First-principles data

[r²SCAN] hexagonal U3Co9Ni2B4 in P6/mmm, No. 191: heat of formation = -0.28 eV/atom
[PBE] tetragonal La2Au2Sn in P4/mbm, No. 127: heat of formation = -0.86 eV/atom
[r2SCAN+rVV10] monoclinic Mg2CdAs2 in Pm, No. 6: net magnetization = 0.00 μ_B/atom
[r²SCAN] LiInS2 in P-4m2: heat of formation = -1.13 eV/atom
[r2SCAN+rVV10] tetragonal MgMn4Se5 in I-4, No. 82: magnetization allowing for noncollinear spins = 0.00 T, EFM − E_min (minimum over collinear and non-collinear orders) = 122 meV per magnetic atom
[PBE] RbNbN2 in R-3m: bulk elastic modulus = 122 GPa
[an independent-particle absorption spectrum (r2SCAN, shifted to HSE06's gap)] monoclinic lithium metasilicate in C2/m, No. 12, gap: HSE06, wavelength: 157, thickness: 500: calculated absorption onset relative to the band gap = 0.29 eV, polarization anisotropy of the absorption onset = 0.03 eV, α(157 nm) = 0.00 per μm, theoretical maximum solar cell efficiency for a film 500 nm thick = 0.0 %, refractive index n (λ = 157 nm) = 1.91, birefringence Δn at 157 nm = 0.023 [lab value: Li2SiO3 (amorphous): refractive index = 1.559 (at 589 nm)]
[PBE] cubic Cs2KRhCl6 in Fm-3m, No. 225: heat of formation = -1.51 eV/atom
[r²SCAN] tetragonal copper manganese arsenide: mass per unit volume = 7.11 g/cm3, cohesive energy Ec = 3.50 eV/atom, density of states at the Fermi level = 0.468 per eV per atom
[PBE] cubic RhPt3Zn4 in Im-3m, No. 229: net magnetization = 0.00 μ_B/atom
[r2SCANh] monoclinic MnVCl5 in C2/m, No. 12: calculated band gap = 1.93 eV
[r2SCAN with spin-orbit coupling] tetragonal Ca2ZnN2 in I4/mmm, No. 139: r²SCAN band gap including spin–orbit coupling = 0.97 eV [lab value: band gap = 1.6 eV (crystalline Ca2ZnN2, powder)]
[r2SCAN+rVV10] orthorhombic RbTlTe in Pnma, No. 62: bulk elastic modulus = 17 GPa
[r²SCAN] trigonal Ca2MgSi6 in P-3m1, No. 164: mean atomic volume = 20.8 Å3/atom
[HSE06] trigonal LiCaZnO2F in P3m1, No. 156: heat of formation = -2.42 eV/atom
[r2SCAN+U] RuVO5 in P4/n: mean atomic volume = 11.7 Å3/atom
[r²SCAN] ZnMoO4 in P3121: mass per unit volume = 3.53 g/cm3, energy above the lowest-energy combination of other phases = 35 meV/atom, cohesive energy Ec = 5.03 eV/atom [lab value: ZnMoO4 (P-1): density = 4.34 g/cm³]
[PBE] tetragonal CeCu2P2 in I4/mmm, No. 139: mass per unit volume = 6.78 g/cm3, energy above the lowest-energy combination of other phases = 37 meV/atom, cohesive energy Ec = 4.42 eV/atom, density of states at the Fermi level = 0.61 per eV per atom
[r²SCAN] orthorhombic RbCuO2 in Cmcm, No. 63: mass per unit volume = 3.87 g/cm3, energy above the lowest-energy combination of other phases = -81 meV/atom, cohesive energy Ec = 3.72 eV/atom
[r²SCAN] LuNiH3 in Cmcm: mass per unit volume = 9.13 g/cm3, energy above the lowest-energy combination of other phases = -1 meV/atom, cohesive energy Ec = 3.75 eV/atom, density of states at the Fermi level = 0.23 per eV per atom
[r2SCAN+rVV10] monoclinic Hg2As3Cl in C2/c, No. 15: net magnetization = 0.00 μ_B/atom
[r2SCAN+rVV10] rhombohedral Li2EuBe2Si2 in R-3m, No. 166 (remark: the magnetic order is undecided): net magnetization = 0.00 μ_B/atom
[r2SCAN+U] rhombohedral CrTi(BO3)2 in R-3, No. 148: mass per unit volume = 3.98 g/cm3
[the learned potential PET-OMATPES, at its own relaxed structure and not DFT's] tetragonal FeThN2 in P4/nmm, No. 129: V0 (MLIP-relaxed structure) = 16.25 Å3/atom, E_f (MLIP energies, MLIP-relaxed geometries) = -0.972 eV/atom, MLIP energy above competing phases (MLIP-relaxed structures) = 160 meV/atom
[HSE06] tetragonal KLiCdTe2 in I-4m2, No. 119: calculated smallest valence-to-conduction band separation at the same k-point = 2.23 eV
[r2SCAN+rVV10] orthorhombic CsAuTiSe3 in Cmcm, No. 63: mean atomic volume = 26.2 Å3/atom
[HSE06] tetragonal Pt2SeBr2 in I-4m2, No. 119: calculated band gap = 1.92 eV
[r2SCAN+U] orthorhombic Mn3HF5 in Pmn2_1, No. 31: mass per unit volume = 3.80 g/cm3, energy above the lowest-energy combination of other phases = 20 meV/atom
[r²SCAN] tetragonal LaCrAsO in P4/nmm, No. 129: heat of formation = -2.03 eV/atom
[r2SCAN+rVV10] orthorhombic TaNSe in Pmmn, No. 59: net magnetization = 0.00 μ_B/atom
[r²SCAN] CaCuAuGa2 in P4/nmm: net magnetization = 0.00 μ_B/atom
[r2SCAN+rVV10] monoclinic LiV2F7 in C2/c, No. 15: calculated smallest valence-to-conduction band separation at the same k-point = 0.79 eV